How well do first-principles methods describe Pr21Fe8C12Bi7 (Fm-3m)?

### Volume
| source | value | notes |
|---|---|---|
| r²SCAN | 23.03 Å³/atom | calculated |
| lab | 22.19 Å³/atom | 293 K, diffraction |